DFT results

GGA-PBEsol predicts that a gallium dopant on a germanium site (Ga_Ge) in chalcopyrite magnesium germanium phosphide (1 of 10 replaced) has a calculated largest energy gap near the Fermi level of 1.298 eV and a calculated HOMO-LUMO gap of 0.000 eV. As measured, undoped MgGeP2 (sphalerite, F-43m) has a band gap of 2.0 eV.
M06-SX predicts that GeSi5 in Amm2 has a calculated largest energy gap near the Fermi level of 0.825 eV and a calculated HOMO-LUMO gap of 0.825 eV.
r²SCAN gives a neutral Te vacancy (site 2 of 8) in Bi4Sb2SeTe8 in P3m1 (45-atom cell) a calculated largest energy gap near the Fermi level of 0.551 eV and a calculated HOMO-LUMO gap of 0.551 eV.
HSE gives ordered GaP₀.₃₇₅As₀.₆₂₅ in Cm a calculated largest energy gap near the Fermi level of 1.868 eV and a calculated HOMO-LUMO gap of 1.868 eV.
HSE gives FeSi-type ruthenium monosilicide in P2₁3 a calculated largest energy gap near the Fermi level of 0.764 eV and a calculated HOMO-LUMO gap of 0.764 eV. In the lab, it shows a band gap of 0.31 eV (activated resistivity).
HSE predicts that Sr substituting for Ba in BaTeS3 in Pnma (12.5% Sr) has a calculated largest energy gap near the Fermi level of 2.733 eV and a calculated HOMO-LUMO gap of 2.733 eV.
HSE predicts that Cd substituting for Tl in TlPO4 in Cmcm (1 in 6) has a calculated largest energy gap near the Fermi level of 2.613 eV and a calculated HOMO-LUMO gap of 0.000 eV.
HSE12 predicts that In substituting for Sc in scheelite-type ScVO4 in I41/a (1 in 4) has a calculated largest energy gap near the Fermi level of 4.410 eV and a calculated HOMO-LUMO gap of 4.410 eV. In the lab, undoped ScVO4 (I41/amd) shows an optical gap of 3.49 eV (77 K, lowest band of the luminescence excitation spectrum).